Simulation summary

[DD-r2SCANH] KGdTe2 (R-3m), neutral Gd vacancy, 28-atom cell (remark: doubtful: the k-points may have missed a band edge, or a crossing of bands): calculated largest gap near EF = 2.037 eV
[MS1] trigonal YSc3In2N6 (P-3m1, no. 164), Pb atom occupying an In lattice site (Pb_In), 1-in-8 replacement: calculated largest gap near EF = 1.193 eV, calculated electronic gap between occupied and empty levels = 0.000 eV
[PBEsol] orthorhombic Au2SnBi (Pmmn, no. 59), (100)-oriented surface, film thickness 11.0 Å (remark: doubtful): electronic density of states near the Fermi level (within about 0.2 eV) = 0.417 states/eV per atom
[r2SCAN-L] monoclinic InAl2Ga2BP6 (Cm, no. 8) (remark: doubtful: it includes the strain energy of another functional's geometry): mixing energy relative to InGa4BP6 and InAl4BP6 in the Cm structure = -0.095 meV per atom
[HSE06] triclinic SrMg5TeSe5 (P1, no. 1): calculated band-gap energy = 2.6 eV
[DD-RSH-CAM] trigonal RbGeSbBr6 (P312, no. 149): calculated largest gap near EF = 4.369 eV, calculated electronic gap between occupied and empty levels = 4.369 eV
[HSE06] wurtzite ZnTe (P63mc), Cr substituting for Zn, 1 in 18: calculated largest gap near EF = 1.477 eV, calculated electronic gap between occupied and empty levels = 0.000 eV, cell spin magnetic moment = 4 μB, largest atomic spin magnetic moment = 3.873 μB [measured: ZnTe (P63mc): band gap 2.3 eV (nanostructure, micro-photoluminescence of single nanowires at room temperature)]
[PET-OMat-S (machine-learned potential)] monoclinic Cd3Zn2S3Te2 (Cm, no. 8): wavenumber of the lowest-lying optical phonon at the Brillouin zone centre (negative if imaginary) = 37.12 cm^-1
[HISS] NiAu4Zn3 (P4/mmm), neutral Au vacancy (next to 6 Au and 8 Zn), 32-atom cell: electronic density of states near the Fermi level (within about 0.4 eV) = 0.261 states/eV per atom
[AM05] TaNb4VC3 (P3m1), neutral Ta interstitial, 36-atom cell: electronic density of states near the Fermi level (within about 0.4 eV) = 0.551 states/eV per atom
[HSE06] triclinic Cu2Sn2As2PSb (P1, no. 1): electronic density of states near the Fermi level (within about 0.4 eV) = 0.356 states/eV per atom
[TM] tetragonal CaLa2In9 (P4/mmm, no. 123), neutral In monovacancy (V_In) (site 3 of 4), 24-atom host supercell, chemical potentials taken from the elemental phases (remark: doubtful: it includes the strain energy of another functional's geometry): ΔEf = 1.6 eV
[PBEsol] triclinic Pd2Au8Al (P-1, no. 2), neutral Pd monovacancy (V_Pd), cell size N_atoms = 33: electronic density of states near the Fermi level (within about 0.4 eV) = 0.364 states/eV per atom
[r2SCAN] monoclinic SrZn2Sn2 (P21/m, no. 11), (010)-oriented surface, film thickness 9.0 Å: specific surface energy = 0.6 J/m^2
[HSE06] Pb3CdTeSe3 (P4mm): volume per atom = 29 Å^3/atom
[HSE06] 6H-ZnS (P63mc, no. 186), Ta atom occupying a Zn lattice site (Ta_Zn) (site 3 of 3), 1-in-18 replacement (remark: doubtful: the moment doesn't fit the electron count, so bands are partly filled on this k-mesh): calculated largest gap near EF = 1.711 eV, calculated electronic gap between occupied and empty levels = 0.000 eV, cell spin magnetic moment = 1.5 μB, largest atomic spin magnetic moment = 0.932 μB [measured: undoped ZnS (6H, P63mc): band gap 3.84 eV]